First-principles data

According to MACE-MPA-0 (machine-learned potential), Ni₄InBi (P6̄m2, No. 187) has a V/N of 15 Å³/atom.

At the optB88-vdW level, Ba₂TiNbO₆ (P4/mmm, No. 123) ((001) biaxial strain, ε = +2%) shows a V/N of 14 Å³/atom.

According to DFT-LDA, Co3O4 (Fd-3m) has a V/N of 9 Å³/atom. In the lab, it shows a volume of 9.43 Å³/atom (296 K, diffraction).

At the GGA-PBE level, Nb₉Fe₂Ni₂Si (I4/mcm, No. 140) shows a V/N of 16 Å³/atom.

At the DFT-LDA level, ZrSnS4 (P2/m) (at 2 GPa) shows a V/N of 21 Å³/atom.

According to PET-MAD-S 1.6 (machine-learned potential), Ba₂OI₂ (Ibam, No. 72) ((001) biaxial strain, ε = -1.5%) has a V/N of 35 Å³/atom.

At the GGA-PBEsol level, Na₂PbO₂ (P2₁2₁2₁, No. 19) shows a V/N of 17 Å³/atom.

At the r2SCAN meta-GGA level, simple cubic Sb (at 1 gigapascals) shows a V/N of 29 Å³/atom. In the lab, Sb (Pm-3m) at ambient pressure shows a volume of 31.55 Å³/atom (diffraction).

At the GGA-PBE level, Mg₃SSe₂ (P3m1, No. 156) (-1.5% [112̄0] uniaxial strain) shows a V/N of 25 Å³/atom.

According to PET-OMAD-S (machine-learned potential), SiSn (P3m1) has a V/N of 27 Å³/atom.

At the GGA-PBEsol level, NiZn₅O₆ (P3m1, No. 156) ((0001) biaxial strain, ε = +1%) shows a V/N of 12 Å³/atom.

According to MACE-MPA-0 (machine-learned potential), Ga3AlSb4 (Cm) (-1.2% biaxial strain in the (001) plane) has a V/N of 29 Å³/atom.

According to r2SCAN meta-GGA, Cs2Tl2Br3Cl3 (Fmm2) (+0.8% uniaxial strain along [010]) has a V/N of 38 Å³/atom.

At the MACE-MPA-0 (machine-learned potential) level, Ba3Ti2SnO9 (P4/mmm) shows a V/N of 14 Å³/atom.

According to GGA-PBEsol, HfSiC₂ (P3m1, No. 156) has a V/N of 13 Å³/atom.

According to PET-MAD-S 1.6 (machine-learned potential), TlNaTiF₆ (F4̄3m, No. 216) has a V/N of 16 Å³/atom.

At the GGA-PBE level, HfTiSi₂ (P2₁/m, No. 11) shows a V/N of 16 Å³/atom.

According to r2SCAN meta-GGA, LiAc₄HgGe₂ (R3̄m, No. 166) (+1% [0001] uniaxial strain) has a V/N of 31 Å³/atom.

At the AM05 level, body-centered cubic W shows a V/N of 15 Å³/atom. Measurements on it find a volume of 15.85 Å³/atom (298 K, diffraction).

At the PET-OMat-S (machine-learned potential) level, W5Mo3 (R32) shows a V/N of 16 Å³/atom.

At the PET-OMat-S+D3(BJ) (machine-learned potential) level, WMo₃S₈ (P6̄m2, No. 187) ((0001) biaxial strain, ε = -1%) shows a V/N of 17 Å³/atom.

According to PET-OMat-S (machine-learned potential), ScFeRh (Imma, No. 74) ((001) biaxial strain, ε = -3%) has a V/N of 15 Å³/atom.

At the GGA-PBEsol level, Ge₂Sb₂Te₅ (Cm, No. 8) shows a V/N of 30 Å³/atom.

According to GGA-PBE, Cs₃CoBr₅ (I4/mcm, No. 140) ((001) biaxial strain, ε = +1%) has a V/N of 42 Å³/atom. When unstrained Cs3CoBr5 (I4/mcm) is measured, the volume is 37.39 Å³/atom (diffraction).

According to r2SCAN meta-GGA, K₂TiCl₆ (P2₁/c, No. 14) has a V/N of 26 Å³/atom. In experiments on K2TiCl6 (Fm-3m), the volume is 26.08 Å³/atom (diffraction).

At the GGA-PBEsol level, HfNiGe (F4̄3m, No. 216) shows a V/N of 16 Å³/atom.

At the DFT-LDA level, In₄N₂PSb (Cm, No. 8) ((001) biaxial strain, ε = +1%) shows a V/N of 22 Å³/atom.

According to GGA-PBEsol, Ba2SbI (P3m1) has a V/N of 51 Å³/atom.

According to rigid-ion Morse (force field), delafossite CuAlO₂ (R3̄m, No. 166) ((0001) biaxial strain, ε = +2.4%) has a V/N of 10 Å³/atom. When unstrained CuAlO2 (R-3m) is measured, the volume is 10.04 Å³/atom (diffraction).

According to GGA-PBEsol, ScAlN₂ (P3m1, No. 156) (-3.6% [112̄0] uniaxial strain) has a V/N of 12 Å³/atom.

According to EAM (force field), Fe₆CoPt (P4/mmm, No. 123) has a V/N of 11 Å³/atom.

According to MACE-MPA-0 (machine-learned potential), Ag₃Cu₃Sn₂ (Pmm2, No. 25) (at 10 gigapascals) has a V/N of 16 Å³/atom.